Calculated properties

DFT-PBE predicts that SnNiCo4Mn4 (R3m, No. 160) has a formation energy of -0.03 eV per atom.

HSEsol gives Li5Ba2Sb3 (R3m) a formation energy of -0.96 eV per atom.

DFT-PBE predicts that neptunium diboride (NpB2) (P6/mmm, No. 191) has a formation energy of -0.43 eV per atom.

r2SCAN+rVV10 predicts that CdTiTeO6 (P312) has a formation energy of -1.97 eV per atom.

DFT-r2SCAN predicts that Au3AgY2Lu2 (P-4m2, No. 115) has a formation energy of -0.77 eV per atom.

DFT-r2SCAN predicts that Fe2La2Si2C (C2/m, No. 12) has a formation energy of -0.50 eV per atom.

DFT-r2SCAN predicts that Hf2PbO5 (C2/m, No. 12) has a formation energy of -3.09 eV per atom.

DFT-r2SCAN gives Li7Pt2As3 (P3m1) a formation energy of -0.71 eV per atom.

In experiments on VCl3 (R-3), the formation enthalpy is -580.7 kJ/mol, or -1.505 eV/atom (298 K). r2SCAN+U+rVV10 predicts that vanadium(III) chloride (VCl3) (C2/c, No. 15) has a formation energy of -1.46 eV per atom.

r2SCAN+rVV10 gives K2MgCr2O8·2H2O (P-1, No. 2) a formation energy of -1.90 eV per atom.

DFT-r2SCAN predicts that β-NaFeO2-type magnesium tin nitride has a formation energy of -0.50 eV per atom.

DFT-r2SCAN gives Pd2RbF5 (Imma, No. 74) a formation energy of -1.86 eV per atom.

r2SCAN+U predicts that V2TaFeO8 (P1, No. 1) has a formation energy of -2.50 eV per atom.

DFT-r2SCAN gives ZrCoZnAl4 (P4/mmm) a formation energy of -0.49 eV per atom.

r2SCAN+U+rVV10 gives FeCsGeO4 (F-43m, No. 216) a formation energy of -1.83 eV per atom.

r2SCAN+U gives CuMn2F6 (P21/c) a formation energy of -2.56 eV per atom.

DFT-r2SCAN predicts that Ni3VTa2 (P63/mmc, No. 194) has a formation energy of -0.27 eV per atom.

r2SCAN+rVV10 predicts that Cu2SrSiS4 (I-42m, No. 121) has a formation energy of -1.04 eV per atom.

DFT-r2SCAN gives Ga2Mn2Ca (Immm, No. 71) a formation energy of -0.33 eV per atom.

DFT-r2SCAN gives Cs3RbCd2O4 (P21) a formation energy of -1.23 eV per atom.

DFT-r2SCAN predicts that barium metaniobate (BaNb2O6) (P4/mmm, No. 123) has a formation energy of -3.05 eV per atom.

DFT-r2SCAN predicts that FeWV (I4mm, No. 107) has a formation energy of 0.10 eV per atom.

r2SCAN+U predicts that CrGaO3 (R-3, No. 148) has a formation energy of -2.26 eV per atom.

DFT-r2SCAN gives YbAsO4 (I41/a) a formation energy of -2.40 eV per atom.

DFT-r2SCAN gives UHf2ZrN4 (P-3m1) a formation energy of -1.81 eV per atom.

DFT-r2SCAN predicts that Tl4Ca3O9 (C2/m) has a formation energy of -1.71 eV per atom.

DFT-HSE06 gives NbLuBa2O6 (I4/m, No. 87) a formation energy of -3.21 eV per atom.

In experiments on GeS2 (P21/c), the formation enthalpy is -125 kJ/mol (at 298 K, by fluorine bomb calorimetry). DFT-PBE gives germanium disulfide (GeS2) (Pm, No. 6) a formation energy of -0.24 eV per atom.

DFT-r2SCAN predicts that Be2Ni3Sb2 (R-3m, No. 166) has a formation energy of -0.28 eV per atom.

LAK predicts that KBaP (P63/mmc) has a formation energy of -0.85 eV per atom.

DFT-PBE gives MnRu (P63/mmc) a formation energy of 0.05 eV per atom.

DFT-PBE gives PtCrSb (F-43m, No. 216) a formation energy of -0.14 eV per atom.